Relaxed structures from a DFT study of interstitial Pd in GeO2 (P3121)

They can include metastable forms and reference structures, such as a clean host or a free molecule. Learned potentials proposed many of the starting structures, and made any amorphous part.

A periodic cell (Ge54O108Pd, charge +1, atomic moments summing to 1 μB), relaxed in r2SCAN:
163
Lattice="7.4813 -4.3193 -11.3487 0 8.6387 -11.3487 7.4813 4.3193 11.3487" pbc="T T T"
O 8.043 2.604 -17.49
Ge 6.365 2.398 -17.006
O 5.73 3.965 -16.529
O 6.195 1.345 -15.596
O 3.674 5.649 -15.63
O 8.666 5.726 -15.647
Ge 9.708 4.404 -15.165
Ge 7.252 0.027 -15.115
Ge 4.713 4.32 -15.129
O 8.597 3.114 -14.693
O 11.133 7.325 -14.658
O 6.17 7.313 -14.645
O 8.3 0.476 -13.741
O 5.723 4.684 -13.725
O 10.682 4.734 -13.73
Ge 8.78 2.115 -13.275
Ge 6.349 6.255 -13.241
Ge 11.325 6.299 -13.235
O 10.512 2.038 -12.769
O 3.022 5.965 -12.753
O 5.539 1.695 -12.748
O 8.021 6.026 -12.744
O 8.005 2.688 -11.815
O 5.511 6.934 -11.841
O 10.504 6.993 -11.835
Ge 3.843 6.659 -11.354
Ge 6.329 2.397 -11.336
Ge 11.415 2.59 -11.298
Ge 8.831 6.746 -11.349
Ge 13.83 6.703 -11.347
O 3.2 8.224 -10.858
O 8.176 8.305 -10.862
O 13.203 8.274 -10.865
O 8.297 -0.477 -10.849
O 5.698 3.954 -10.837
O 10.766 4.116 -10.776
O 6.212 1.299 -9.965
O 11.151 1.369 -10.027
O 8.597 -3.114 -9.894
O 3.652 5.633 -9.93
O 13.651 5.645 -9.943
O 8.63 5.705 -9.931
Ge 7.251 -0.027 -9.474
Ge 12.195 8.638 -9.46
Ge 4.697 4.313 -9.427
Ge 9.678 4.403 -9.398
Ge 2.227 8.554 -9.423
Ge 7.182 8.641 -9.44
O 6.195 -1.345 -8.991
O 3.671 2.966 -8.954
O 8.676 3.019 -8.979
O 6.138 7.312 -8.952
O 11.156 7.309 -8.958
O 1.184 7.232 -8.94
O 8.257 0.374 -8.082
O 3.242 9.005 -8.056
O 13.213 8.992 -8.06
O 5.721 4.678 -8.036
O 10.692 4.717 -7.995
O 8.201 8.997 -8.047
Ge 6.365 -2.399 -7.582
Ge 3.864 1.909 -7.553
Ge 8.857 1.951 -7.58
Ge 6.347 6.251 -7.553
Ge 1.368 6.191 -7.529
Ge 11.353 6.282 -7.534
O 8.043 -2.605 -7.097
O 5.544 1.682 -7.08
O 10.536 1.72 -7.1
O 3.048 5.982 -7.052
O 8.024 6.015 -7.073
O 13.025 6.02 -7.055
O 5.543 -1.702 -6.183
O 10.529 -1.663 -6.187
O 8.031 2.629 -6.173
O 13.026 2.636 -6.159
O 3.054 2.598 -6.139
O 5.526 6.923 -6.139
O 10.52 6.974 -6.141
Ge 3.871 -1.963 -5.705
Ge 8.85 -1.872 -5.711
Ge 1.376 2.368 -5.66
Ge 6.363 2.37 -5.678
Ge 11.345 2.41 -5.687
Ge 8.844 6.714 -5.671
Ge 3.854 6.689 -5.65
O 3.209 -0.397 -5.246
O 8.206 -0.314 -5.21
O 0.775 3.946 -5.159
O 5.724 3.935 -5.168
O 10.708 3.971 -5.187
O 3.24 8.272 -5.184
O 8.199 8.28 -5.196
O 1.194 1.301 -4.26
O 6.157 1.333 -4.261
O 11.152 1.353 -4.286
O 3.642 5.607 -4.256
O 8.652 5.656 -4.268
O 6.138 9.966 -4.288
Ge 2.196 -0.083 -3.841
Ge 7.214 0.003 -3.781
Ge 12.178 0.006 -3.814
Ge 4.707 4.286 -3.782
Ge 9.697 4.326 -3.783
Ge 7.182 8.636 -3.801
O 8.65 2.998 -3.292
O 13.694 3.02 -3.273
O 6.147 7.288 -3.321
O 11.156 7.305 -3.295
O 8.629 11.573 -3.309
O 3.671 2.948 -3.216
O 3.283 0.204 -2.463
O 8.228 0.369 -2.382
O 13.181 0.364 -2.405
O 10.712 4.679 -2.381
O 8.178 8.972 -2.38
O 5.645 4.708 -2.335
Ge 3.933 1.73 -1.942
Ge 8.853 1.939 -1.893
Ge 13.81 1.921 -1.903
Ge 11.343 6.247 -1.895
Ge 6.366 6.266 -1.904
Ge 8.83 10.531 -1.891
O 0.523 1.628 -1.423
O 5.589 1.623 -1.399
O 10.525 1.702 -1.402
O 8.025 5.997 -1.401
O 5.511 10.343 -1.398
Pd 3.132 4.319 -0.945
O 3.03 2.281 -0.469
O 8.026 2.64 -0.49
O 13.02 2.623 -0.491
O 10.525 6.935 -0.489
O 5.589 7.016 -0.492
O 8.022 11.25 -0.495
Ge 1.298 2.204 0.036
Ge 6.366 2.372 0.013
Ge 11.343 2.391 0.004
Ge 8.853 6.699 0.002
O 5.644 3.93 0.442
O 10.711 3.959 0.488
O 8.227 8.27 0.489
O 11.156 1.334 1.404
O 6.147 1.35 1.429
O 8.65 5.641 1.401
Ge 9.697 4.313 1.891
Ge 4.707 4.353 1.889
Ge 7.215 8.635 1.889
O 3.643 3.032 2.365
O 8.652 2.983 2.377
O 6.157 7.306 2.37
O 5.726 4.704 3.275
O 10.71 4.668 3.294
O 8.208 8.953 3.317
Ge 8.845 1.924 3.78
Ge 3.854 1.95 3.759
Ge 6.364 6.269 3.787
O 5.527 1.715 4.248
O 10.52 1.664 4.251
O 8.031 6.009 4.282
O 8.024 2.622 5.182
Ge 6.347 2.387 5.662
O 5.719 3.96 6.143

A periodic cell (Ge54O108Pd, charge +3, atomic moments summing to 1 μB), relaxed in r2SCAN with forces of up to 0.11 eV/Å left:
163
Lattice="7.4813 -4.3193 -11.3487 0 8.6387 -11.3487 7.4813 4.3193 11.3487" pbc="T T T"
O 8.028 5.953 -18.372
O 8.149 2.64 -17.444
Ge 6.492 2.444 -16.901
O 5.794 4 -16.477
O 8.687 5.646 -15.588
O 3.665 5.656 -15.598
O 6.247 1.389 -15.512
Ge 9.745 4.319 -15.157
Ge 7.215 -0.014 -15.079
Ge 4.715 4.335 -15.119
O 6.145 7.333 -14.669
O 11.114 7.405 -14.56
O 8.67 3.054 -14.529
O 10.802 4.66 -13.774
O 5.71 4.673 -13.696
O 8.172 0.378 -13.619
Ge 8.938 1.891 -13.261
Ge 11.477 6.216 -13.339
Ge 6.326 6.262 -13.296
O 8.044 6.003 -12.881
O 5.583 1.715 -12.794
O 3.15 6.007 -12.747
O 10.61 6.621 -11.765
O 5.635 6.905 -11.805
O 8.056 2.639 -11.721
Ge 8.807 6.68 -11.481
Ge 6.228 2.259 -11.278
Ge 3.945 6.688 -11.322
O 10.604 3.671 -10.89
O 8.283 -0.41 -10.797
O 3.297 8.238 -10.818
O 8.392 8.194 -10.762
O 13.283 8.194 -10.819
O 5.906 3.878 -10.692
Ge 8.874 3.621 -10.38
O 8.749 5.388 -10.194
O 6.114 1.129 -9.96
Pd 11.133 5.488 -10.017
O 13.549 5.498 -10.048
O 3.736 5.591 -9.953
O 8.698 -3.049 -9.932
O 11.204 1.189 -9.933
Ge 7.206 -0.158 -9.424
Ge 4.747 4.284 -9.377
Ge 2.253 8.579 -9.434
Ge 7.265 8.591 -9.423
Ge 12.288 8.621 -9.432
O 6.168 -1.492 -8.96
O 8.366 2.838 -8.954
O 3.704 2.933 -8.969
O 6.271 7.204 -8.997
O 1.186 7.253 -8.959
O 11.324 7.156 -8.905
O 11.067 4.674 -8.255
O 8.169 0.25 -7.994
O 5.742 4.651 -7.977
O 3.24 8.908 -8.004
O 13.173 8.928 -7.956
O 8.25 8.963 -8.015
Ge 6.351 -2.453 -7.484
Ge 8.777 1.832 -7.532
Ge 3.848 1.889 -7.54
Ge 1.392 6.222 -7.539
Ge 6.389 6.224 -7.527
Ge 11.463 6.141 -7.324
O 10.485 1.735 -7.153
O 5.531 1.693 -7.064
O 3.066 5.933 -7.071
O 8.076 6.014 -7.066
O 13.152 6.034 -6.938
O 3.039 2.621 -6.152
O 8.012 2.612 -6.16
O 12.987 2.627 -6.187
O 5.552 6.945 -6.154
O 5.53 -1.699 -6.126
O 10.533 -1.739 -6.129
O 10.536 6.957 -6.103
Ge 3.847 -1.917 -5.65
Ge 8.852 -1.94 -5.651
Ge 6.333 2.401 -5.661
Ge 11.307 2.391 -5.729
Ge 3.881 6.664 -5.681
Ge 1.372 2.386 -5.638
Ge 8.836 6.719 -5.642
O 10.688 3.986 -5.273
O 8.232 -0.365 -5.175
O 3.221 -0.349 -5.17
O 5.733 3.977 -5.161
O 3.242 8.24 -5.209
O 8.231 8.302 -5.184
O 0.764 3.962 -5.117
O 6.169 1.352 -4.251
O 11.127 1.361 -4.303
O 1.178 1.338 -4.23
O 3.69 5.666 -4.23
O 8.667 5.655 -4.243
O 6.172 9.992 -4.213
Ge 2.232 0.013 -3.751
Ge 7.213 0.021 -3.783
Ge 12.193 0.067 -3.77
Ge 9.723 4.311 -3.814
Ge 7.249 8.674 -3.762
Ge 4.735 4.325 -3.749
O 8.704 2.968 -3.314
O 6.226 7.324 -3.279
O 11.167 7.302 -3.309
O 3.691 3.004 -3.25
O 13.647 2.995 -3.235
O 8.685 11.631 -3.246
O 8.229 0.347 -2.368
O 3.26 0.358 -2.357
O 13.205 0.376 -2.355
O 10.777 4.652 -2.432
O 8.285 8.997 -2.366
O 5.75 4.703 -2.344
Ge 3.911 1.917 -1.874
Ge 8.894 1.916 -1.907
Ge 6.48 6.244 -1.918
Ge 11.357 6.23 -1.931
Ge 8.958 10.549 -1.886
Ge 13.871 1.922 -1.845
O 10.564 1.65 -1.41
O 0.587 1.69 -1.378
O 5.59 1.675 -1.405
O 3.083 5.901 -1.372
O 8.135 6.005 -1.395
O 5.634 10.321 -1.421
O 3.102 2.602 -0.456
O 8.092 2.592 -0.485
O 5.63 6.941 -0.498
O 10.614 6.888 -0.465
O 13.047 2.577 -0.425
O 8.154 11.183 -0.426
Ge 1.435 2.343 0.031
Ge 6.42 2.343 -0.001
Ge 11.361 2.324 0.016
Ge 4.039 6.465 -0.003
Ge 8.931 6.679 0.035
Ge 6.476 10.986 -0.017
O 5.78 3.892 0.541
O 10.728 3.877 0.528
O 8.269 8.243 0.528
O 6.229 1.247 1.375
O 11.149 1.186 1.372
O 8.702 5.62 1.423
Ge 9.71 4.264 1.921
Ge 7.217 8.551 1.909
Ge 4.768 4.177 1.959
O 3.698 2.87 2.417
O 8.654 2.942 2.402
O 6.175 7.215 2.359
O 10.716 4.635 3.323
O 8.139 9.01 3.334
O 5.735 4.614 3.364
Ge 3.868 1.835 3.843
Ge 8.847 1.91 3.826
Ge 6.356 6.202 3.806
O 5.55 1.646 4.323
O 10.527 1.683 4.297
O 8.03 6.023 4.303
O 8.03 2.612 5.224
Ge 6.354 2.392 5.71
O 5.709 3.959 6.19

A periodic cell (Ge54O108Pd, charge -2), relaxed in r2SCAN:
163
Lattice="7.4813 -4.3193 -11.3487 0 8.6387 -11.3487 7.4813 4.3193 11.3487" pbc="T T T"
O 7.906 5.741 -18.139
O 7.948 2.463 -17.546
Ge 6.286 2.34 -17.04
O 5.663 3.918 -16.57
O 10.675 5.942 -16.551
O 3.66 5.658 -15.622
O 8.445 5.891 -15.523
Ge 9.72 4.644 -15.365
Ge 7.266 0.054 -15.119
Ge 4.719 4.337 -15.142
O 8.617 3.368 -14.605
O 6.051 7.424 -14.536
O 8.365 0.576 -13.86
O 10.801 4.807 -13.924
O 5.732 4.704 -13.748
Ge 8.902 2.188 -13.372
Ge 6.384 6.264 -13.256
Ge 11.356 6.318 -13.246
O 5.573 1.687 -12.767
O 3.075 6.016 -12.736
O 8.046 6.039 -12.737
O 8.077 2.626 -11.846
O 5.583 6.867 -11.789
O 10.527 6.93 -11.797
Ge 6.419 2.343 -11.357
Ge 11.361 2.554 -11.435
Ge 3.904 6.676 -11.318
Ge 8.841 6.753 -11.34
O 10.685 4.101 -10.916
O 8.284 -0.378 -10.815
O 5.737 3.883 -10.846
O 3.285 8.227 -10.79
O 13.22 8.242 -10.814
O 8.206 8.314 -10.83
O 6.176 1.258 -9.978
O 11.199 1.544 -10.014
O 3.667 5.571 -9.958
O 13.639 5.588 -9.943
O 8.609 5.702 -9.932
O 8.812 -3.066 -9.833
Ge 7.214 -0.066 -9.464
Ge 4.709 4.249 -9.46
Ge 9.655 4.361 -9.504
Ge 7.137 8.65 -9.459
Ge 12.166 8.615 -9.447
Ge 2.353 8.555 -9.306
O 3.661 2.921 -8.977
O 8.605 3.03 -9.013
O 6.115 7.298 -8.979
O 11.1 7.286 -8.991
O 6.258 -1.417 -8.897
O 1.243 7.216 -8.939
O 8.203 0.446 -8.06
O 5.722 4.653 -8.072
O 10.62 4.681 -8.059
O 8.124 8.994 -8.033
O 13.106 8.963 -8.008
O 3.455 8.704 -7.945
Pd 9.889 -1.009 -7.64
Ge 3.801 1.865 -7.567
Ge 8.779 2.046 -7.561
Ge 1.335 6.107 -7.57
Ge 11.259 6.249 -7.571
Ge 6.266 6.25 -7.563
Ge 6.379 -2.485 -7.47
O 2.972 5.676 -7.073
O 12.911 5.956 -7.067
O 10.432 10.257 -7.063
O 5.472 1.666 -7.049
O 10.433 1.757 -7.043
O 7.938 6.038 -7.046
Ge 3.717 10.233 -6.983
O 5.519 10.166 -6.884
O 12.974 2.591 -6.279
O 5.442 -1.657 -6.209
O 2.896 2.53 -6.216
O 7.936 2.722 -6.181
O 5.392 6.874 -6.167
O 10.442 6.976 -6.186
Ge 3.8 -1.954 -5.708
Ge 8.931 -1.774 -5.655
Ge 1.223 2.293 -5.717
Ge 6.286 2.386 -5.657
Ge 11.334 2.43 -5.678
Ge 3.721 6.514 -5.704
Ge 8.779 6.739 -5.668
O 2.773 7.895 -5.352
O 3.121 -0.394 -5.255
O 8.071 -0.223 -5.172
O 0.646 3.882 -5.238
O 5.674 3.98 -5.229
O 10.7 4.009 -5.21
O 8.175 8.317 -5.175
O 13.594 5.613 -4.275
O 8.648 5.679 -4.258
O 6.092 1.416 -4.199
O 11.278 1.467 -4.207
O 3.623 5.574 -4.214
O 6.246 10.082 -4.106
Ge 2.189 -0.038 -3.802
Ge 4.713 4.285 -3.779
Ge 9.706 4.351 -3.787
Ge 7.145 0.057 -3.73
Ge 12.34 0.158 -3.667
Ge 7.219 8.676 -3.729
O 3.727 2.886 -3.391
O 8.69 3.002 -3.297
O 6.198 7.303 -3.326
O 11.157 7.333 -3.274
O 8.658 11.589 -3.262
O 11.198 -1.016 -3.062
O 13.81 3.046 -3.115
O 3.292 0.268 -2.457
O 5.742 4.675 -2.393
O 10.731 4.702 -2.394
O 8.205 0.398 -2.344
O 13.468 0.46 -2.341
O 8.271 8.968 -2.34
Ge 3.967 1.825 -2.006
Ge 8.878 1.949 -1.882
Ge 6.363 6.254 -1.916
Ge 11.383 6.259 -1.894
Ge 8.877 10.552 -1.85
Ge 14.12 1.991 -1.72
O 5.641 1.624 -1.469
O 3.085 6.202 -1.5
O 10.566 1.713 -1.427
O 8.035 5.989 -1.423
O 5.534 10.331 -1.366
O 0.791 1.786 -1.155
O 3.253 2.631 -0.639
O 8.05 2.664 -0.492
O 10.542 6.915 -0.485
O 5.574 7.046 -0.55
O 13.099 2.616 -0.402
O 8.047 11.223 -0.447
Ge 6.358 2.402 -0.045
Ge 11.408 2.365 -0.021
Ge 8.864 6.665 -0.018
Ge 6.367 11 0.03
Ge 1.761 2.465 0.28
O 5.735 3.984 0.407
O 10.736 3.921 0.468
O 8.231 8.226 0.484
O 11.146 1.306 1.369
O 6.139 1.365 1.374
O 8.669 5.591 1.371
O 3.207 3.162 1.74
Ge 4.513 4.311 1.663
Ge 9.697 4.247 1.855
Ge 7.167 8.539 1.861
O 6.14 7.179 2.28
O 8.639 2.936 2.356
O 5.479 4.579 3.162
O 10.7 4.607 3.264
O 8.135 8.876 3.286
Ge 6.225 6.094 3.676
Ge 8.771 1.918 3.797
O 7.883 5.846 4.256
O 7.978 2.678 5.177
Ge 6.329 2.396 5.752
O 5.704 3.987 6.2
O 8.605 5.61 7.092

A periodic cell (Ge54O108Pd, charge +2, atomic moments summing to 1.9 μB), relaxed in r2SCAN:
163
Lattice="7.4813 -4.3193 -11.3487 0 8.6387 -11.3487 7.4813 4.3193 11.3487" pbc="T T T"
O 8.096 2.602 -17.552
Ge 6.429 2.331 -17.083
O 5.8 3.912 -16.603
O 6.198 1.347 -15.635
O 3.918 5.625 -15.563
O 8.701 5.654 -15.605
Ge 4.862 4.156 -15.153
Ge 7.223 0.006 -15.133
Ge 9.75 4.309 -15.136
O 8.687 2.994 -14.652
O 6.4 7.236 -14.675
O 11.156 7.321 -14.625
Pd 4.259 7.368 -14.184
O 5.888 4.57 -13.765
O 8.251 0.359 -13.744
O 10.744 4.684 -13.724
Ge 8.88 1.929 -13.253
Ge 6.569 6.101 -13.272
Ge 11.365 6.254 -13.235
O 2.921 6.197 -12.802
O 5.548 1.664 -12.749
O 8.157 5.928 -12.638
O 5.371 6.952 -12.204
O 8.051 2.624 -11.855
O 10.593 6.964 -11.804
Ge 6.385 2.371 -11.364
Ge 8.822 -1.902 -11.34
Ge 11.353 2.394 -11.349
Ge 3.827 6.675 -11.313
Ge 13.774 6.728 -11.284
Ge 8.951 6.717 -11.247
O 8.19 -0.338 -10.862
O 5.744 3.953 -10.898
O 10.715 3.96 -10.855
O 8.191 8.254 -10.873
O 3.309 8.271 -10.829
O 13.176 8.307 -10.816
O 8.677 -2.991 -9.958
O 3.679 5.559 -9.994
O 11.152 1.336 -9.947
O 6.17 1.363 -9.93
O 13.63 5.647 -9.905
O 8.708 5.659 -9.869
Ge 4.759 4.254 -9.464
Ge 7.194 8.634 -9.46
Ge 7.205 0.025 -9.443
Ge 9.731 4.291 -9.426
Ge 2.248 8.657 -9.45
Ge 12.171 8.661 -9.408
O 6.173 -1.32 -8.969
O 3.697 2.945 -8.973
O 8.671 2.972 -8.952
O 1.233 7.293 -9.005
O 6.178 7.255 -9.034
O 11.141 7.316 -8.935
O 5.75 4.661 -8.068
O 3.261 9.001 -8.052
O 8.226 0.353 -8.044
O 10.742 4.656 -8.028
O 8.189 8.988 -8.046
O 13.191 9.028 -8.014
Ge 6.382 -2.368 -7.569
Ge 3.888 1.903 -7.561
Ge 8.876 1.913 -7.551
Ge 1.424 6.227 -7.61
Ge 6.383 6.236 -7.593
Ge 11.359 6.231 -7.552
O 8.042 -2.626 -7.059
O 5.555 1.656 -7.064
O 10.55 1.68 -7.071
O 3.1 6.004 -7.122
O 8.051 6.012 -7.085
O 13.046 5.983 -7.111
O 10.463 10.273 -7.021
O 10.583 -1.718 -6.159
O 5.514 -1.641 -6.193
O 13.041 2.617 -6.166
O 5.568 6.955 -6.2
O 3.06 2.575 -6.147
O 8.054 2.596 -6.141
O 10.548 6.931 -6.145
Ge 1.349 2.466 -5.771
Ge 3.875 -1.993 -5.705
Ge 8.913 -1.953 -5.678
Ge 6.378 2.363 -5.67
Ge 11.366 2.385 -5.671
Ge 3.892 6.722 -5.714
Ge 8.867 6.691 -5.673
O 8.328 -0.353 -5.22
O 5.737 3.928 -5.197
O 0.743 4.012 -5.215
O 10.726 3.951 -5.184
O 3.259 8.284 -5.207
O 8.249 8.266 -5.172
O 3.34 -0.518 -4.816
O 6.198 1.269 -4.277
O 11.166 1.343 -4.258
O 8.671 5.637 -4.268
O 3.691 5.669 -4.309
O 6.159 9.952 -4.269
Ge 7.366 0.041 -3.813
Ge 12.202 0.011 -3.766
Ge 4.731 4.348 -3.81
Ge 9.706 4.298 -3.787
Ge 7.186 8.601 -3.805
Ge 2.006 0.094 -3.747
O 3.665 3.024 -3.323
O 8.667 2.964 -3.287
O 13.655 3.002 -3.296
O 6.161 7.268 -3.306
O 11.201 7.268 -3.28
O 8.502 11.697 -3.251
O 13.22 0.376 -2.368
O 10.704 4.645 -2.366
O 5.724 4.665 -2.385
O 8.185 9.008 -2.391
O 8.271 0.363 -2.348
O 3.075 0.518 -2.346
Ge 8.888 1.947 -1.86
Ge 13.827 1.954 -1.884
Ge 3.84 2.076 -1.859
Ge 6.36 6.232 -1.884
Ge 11.347 6.198 -1.866
Ge 8.658 10.601 -1.864
O 0.553 1.716 -1.412
O 5.487 1.677 -1.395
O 10.551 1.702 -1.36
O 3.069 6.017 -1.412
O 8.036 6.001 -1.4
O 5.557 10.353 -1.383
O 8.021 2.612 -0.475
O 13.033 2.641 -0.465
O 3.019 2.711 -0.451
O 5.547 6.943 -0.489
O 10.523 6.951 -0.499
O 7.978 11.291 -0.414
Ge 6.345 2.382 -0.002
Ge 11.364 2.404 0.043
Ge 8.851 6.699 0.003
O 5.708 3.949 0.468
O 10.726 3.972 0.527
O 8.218 8.276 0.474
O 6.146 1.315 1.392
O 8.672 5.654 1.417
O 11.142 1.363 1.454
Ge 4.707 4.32 1.88
Ge 9.699 4.319 1.921
Ge 7.207 8.629 1.882
O 3.682 2.977 2.371
O 8.653 2.983 2.397
O 6.152 7.307 2.356
O 5.728 4.671 3.279
O 8.256 8.982 3.264
O 10.685 4.653 3.361
Ge 3.909 1.929 3.771
Ge 8.794 1.923 3.794
Ge 6.34 6.249 3.755
O 8.035 6.044 4.201
O 5.585 1.7 4.26
O 8.041 2.628 5.226
Ge 6.35 2.391 5.694
O 5.736 3.96 6.184
O 8.545 5.704 6.97

A periodic cell (Ge54O108Pd, charge +2, atomic moments summing to 1.9 μB), relaxed in r2SCAN with forces of up to 0.11 eV/Å left:
163
Lattice="7.4813 -4.3193 -11.3487 0 8.6387 -11.3487 7.4813 4.3193 11.3487" pbc="T T T"
O 8.024 5.901 -18.313
O 8.021 2.561 -17.456
Ge 6.337 2.341 -16.99
O 5.795 3.946 -16.464
O 6.231 1.333 -15.538
O 8.667 5.652 -15.532
Ge 7.236 -0.07 -15.168
Ge 4.633 4.399 -15.228
Ge 9.739 4.328 -15.097
O 11.175 7.293 -14.645
O 8.644 3.064 -14.366
O 8.354 0.234 -13.809
O 5.602 5.054 -13.844
O 10.749 4.672 -13.705
Ge 6.23 6.657 -13.303
Ge 9.038 1.707 -13.205
Ge 11.396 6.249 -13.245
Pd 7.114 3.912 -12.992
O 5.671 1.834 -12.773
O 7.834 6.017 -12.75
O 3.062 6.074 -12.785
O 10.476 6.915 -11.887
O 8.099 2.377 -11.793
O 5.471 7.157 -11.821
Ge 8.832 6.664 -11.359
Ge 3.809 6.761 -11.346
Ge 6.407 2.104 -11.164
O 10.74 3.889 -10.89
O 8.182 8.219 -10.894
O 8.241 -0.438 -10.84
O 5.909 3.779 -10.819
O 13.239 8.242 -10.818
O 3.139 8.277 -10.809
O 8.615 5.497 -10.063
O 3.775 5.596 -10.027
O 8.667 -2.974 -9.879
O 11.221 1.306 -9.909
O 13.68 5.597 -9.933
O 6.142 1.058 -9.828
Ge 9.723 4.244 -9.486
Ge 4.808 4.295 -9.484
Ge 7.198 8.621 -9.473
Ge 7.301 -0.216 -9.362
Ge 2.176 8.62 -9.371
Ge 12.21 8.585 -9.423
O 3.775 2.945 -9.043
O 8.703 2.878 -9.033
O 11.164 7.23 -8.989
O 6.178 7.274 -8.984
O 6.236 -1.521 -8.907
O 1.145 7.274 -8.909
O 5.788 4.67 -8.072
O 10.668 4.654 -8.062
O 8.231 8.982 -8.091
O 8.293 0.282 -8.001
O 13.163 8.877 -7.96
O 3.231 8.966 -8.005
Ge 3.897 1.93 -7.595
Ge 8.902 1.886 -7.581
Ge 11.337 6.207 -7.562
Ge 6.367 6.257 -7.553
Ge 6.35 -2.531 -7.464
Ge 1.344 6.19 -7.524
O 5.573 1.735 -7.094
O 10.568 1.669 -7.072
O 3.03 5.964 -7.065
O 8.038 6.013 -7.065
O 12.994 5.938 -7.018
O 13.066 2.588 -6.168
O 3.062 2.672 -6.23
O 8.078 2.689 -6.239
O 10.544 6.927 -6.157
O 5.515 6.962 -6.177
O 5.518 -1.752 -6.119
O 10.537 -1.75 -6.119
Ge 6.393 2.537 -5.758
Ge 3.803 -1.869 -5.734
Ge 1.403 2.386 -5.722
Ge 11.39 2.369 -5.675
Ge 3.858 6.67 -5.678
Ge 8.867 6.7 -5.665
Ge 8.865 -1.955 -5.623
O 0.716 3.947 -5.26
O 5.722 4.083 -5.256
O 3.22 -0.305 -5.203
O 8.26 -0.35 -5.222
O 10.778 3.95 -5.197
O 3.152 8.211 -5.181
O 8.234 8.272 -5.199
O 11.035 9.994 -4.355
O 11.181 1.329 -4.261
O 1.23 1.413 -4.257
O 6.273 1.544 -4.305
O 6.181 9.971 -4.261
O 3.688 5.677 -4.219
O 8.733 5.652 -4.247
Ge 7.287 0.196 -3.865
Ge 2.226 0.047 -3.778
Ge 12.218 -0.01 -3.786
Ge 9.79 4.322 -3.785
Ge 4.779 4.354 -3.78
Ge 7.239 8.646 -3.79
O 6.116 -1.053 -3.402
O 3.742 3.016 -3.298
O 8.757 2.997 -3.271
O 6.22 7.302 -3.287
O 11.22 7.357 -3.253
O 8.652 11.683 -3.295
O 13.67 2.967 -3.249
O 13.223 0.326 -2.372
O 3.27 0.376 -2.393
O 8.253 0.392 -2.401
O 5.833 4.677 -2.4
O 10.855 4.684 -2.407
O 8.265 9.023 -2.402
Ge 3.913 1.941 -1.908
Ge 8.922 1.941 -1.866
Ge 13.873 1.878 -1.869
Ge 6.465 6.244 -1.895
Ge 11.415 6.258 -1.891
Ge 8.853 10.603 -1.913
O 0.586 1.615 -1.387
O 5.582 1.686 -1.417
O 10.583 1.662 -1.371
O 3.216 5.916 -1.375
O 8.144 6.024 -1.414
O 5.564 10.317 -1.371
O 3.075 2.61 -0.499
O 8.075 2.611 -0.473
O 13.078 2.592 -0.458
O 5.654 6.929 -0.476
O 10.631 6.918 -0.464
O 8.06 11.247 -0.472
Ge 1.417 2.312 0.007
Ge 6.393 2.379 -0.012
Ge 11.403 2.351 0.035
Ge 4.003 6.667 0.047
Ge 8.938 6.704 0.011
Ge 6.396 10.997 0.034
O 5.733 3.932 0.481
O 10.771 3.926 0.502
O 8.298 8.266 0.502
O 6.174 1.317 1.384
O 11.193 1.295 1.435
O 8.735 5.65 1.406
Ge 4.754 4.261 1.914
Ge 9.743 4.296 1.895
Ge 7.243 8.579 1.887
O 3.676 2.959 2.407
O 8.658 2.995 2.358
O 6.202 7.239 2.36
O 5.769 4.617 3.312
O 10.762 4.668 3.294
O 8.224 8.941 3.311
Ge 8.828 1.924 3.749
Ge 3.87 1.901 3.809
Ge 6.393 6.195 3.778
O 10.516 1.727 4.21
O 5.546 1.659 4.283
O 8.068 5.949 4.26
O 8.04 2.6 5.176
Ge 6.368 2.378 5.673
O 5.732 3.947 6.152
